DFT results

Within DFT-PBEsol, Hf₂N₃Ti in C2/m (-1% uniaxial strain along [001]) is found to have a V/N of 10.7 Å³/atom.
AlAs (+1.2% uniaxial strain along [001]) was studied in DFT-PBE, where its V/N equals 23.6 Å³/atom. Experimentally, unstrained AlAs (F-43m) has a volume of 22.67 Å³/atom (diffraction).
Within DFT-PBEsol, ordered Mg₀.₅Zn₀.₅O in R3̄m (+2.25% biaxial strain in the (0001) plane) is found to have an electron effective mass of 0.25 m₀.
Pb2Ti2P3F3 in Pmmm (-3% biaxial strain in the (001) plane) was studied in DFT-PBEsol, where its DOS near EF (about ±0.2 eV) equals 0.357 states/eV per atom, its energy difference ΔE with respect to the unstrained lattice equals 19.46 meV/atom and its avg. in-plane stress (+ = tension) equals -6.013 GPa.
Bi₂Sb₄SeTe₈ in Cm (+1.5% biaxial strain in the (100) plane) was studied in r2SCAN+D3(BJ), where its longest Sb bond length in the first coordination shell equals 3.236 angstrom and its strain component in the direction normal to (100) equals -1.404 %.
Within DFT-PBE, TaSiC2 in P-4m2 is found to have a V/N of 12.5 Å³/atom.
matlockite-type BaBrH was studied in HSE06@PBE, where its calculated energy gap equals 4.22 eV.
ClF₂NTi₂ in Pmmm (-3% uniaxial strain along [010]) was studied in PET-OMAD-S (machine-learned potential), where its energy difference ΔE with respect to the unstrained lattice equals 12.74 meV/atom and its axial stress under uniaxial loading (tensile positive) equals -10.30 GPa.